In the lab, bulk AlN (zincblende, F-43m) shows a band gap of 5.4 eV (0 K). When the (1 1 0) facet of 3C-aluminum nitride (6.2 Å thick film) is calculated with HSE06@PBE, the calculated E$_{gap}$ is 3.76 eV.

When bulk YCI (C2/m) is measured, the band gap is 0 eV (a metal, no gap). When a sheet of YCI (C2/m) (2 layers) is calculated with PBE+D3(BJ), the calculated E$_{gap}$ is 0.00 eV.